With PBEsol, we obtain for dhcp La a bulk modulus K of 27 GPa. Measurements on La (P63/mmc) find a bulk modulus of 24.3 GPa (dhcp).
Calculations on GeN2Zn (R-3m) (biaxial ε∥ = -1%, (0001) plane) with PBEsol yield a transverse wave speed cT in a polycrystalline solid of 3.844 km/s and a θD from the mean sound velocity of 606.9 K.
With PBE0@PBE, we obtain for ordered Ga0.25Al0.75Sb (P-4m2) a theoretical minimum direct energy gap of 2.117 eV.
With PBEsol, we obtain for Ni2Si (I4/mmm) a θD from the mean sound velocity of 397.7 K.
With r2SCAN, we obtain for HfNb2CN2 (P-3m1) an average DOS within approximately ±0.2 eV of the Fermi level of 0.355 states/eV per atom, a G_VRH of 167.9 GPa, an isotropic Young's modulus in the Voigt–Reuss–Hill (VRH) scheme of 419.3 GPa, an elastic tensor component C11 of 484.4 GPa, an elastic tensor component C12 of 134.7 GPa and an elastic tensor component C13 of 200.4 GPa.
With r2SCAN, we obtain for GaHSnSr (P3m1) (remark: without LO-TO splitting) a highest-frequency Γ mode without LO–TO splitting of 1250 cm-1.
Calculations on cubic SrF2 (Fm-3m) (-3.6% biaxial strain in the (001) plane) with PBEsol yield an atomic volume of 15.3 Å³/atom. Experimentally, unstrained SrF2 (Fm-3m) has a volume of 15.54 Å³/atom (diffraction).
Calculations on N2SiZn (R-3m) (biaxial ε∥ = -0.8%, (0001) plane) with PBE yield an atomic volume of 8.7 Å³/atom.
With PBEsol, we obtain for InLu3P (Pm-3m) a ρ_calc of 8.732 g/cm3, an average nearest-neighbor distance of 2.725 Å, an a of 5.034 Å and a mean distance between the phosphorus site and the 6 closest atoms of 2.517 Å.
Calculations on C2SnTi (P-4m2) with PBEsol yield an atomic volume of 14.4 Å³/atom.
With BLYP, we obtain for AlB2-type B2Y (P6/mmm) (under 6 GPa) an average DOS within approximately ±0.2 eV of the Fermi level of 0.319 states/eV per atom, an average Fermi velocity of 5.922 10⁵ m/s, a directionally averaged bare plasma frequency of 5.068 eV, an ab-plane unscreened plasma frequency of 5.248 eV, a Drude plasma energy ħω_p along the c axis of 4.687 eV and a ρ × λ (directional average) of 11.89 10⁻¹⁶ Ω m².
Calculations on CuSe2 (Pa-3) with PBE yield an enthalpy of formation of -0.09 eV atom⁻¹. In experiments on CuSe2 (phase not stated), the formation enthalpy is -10.3 kcal/mol (298 K).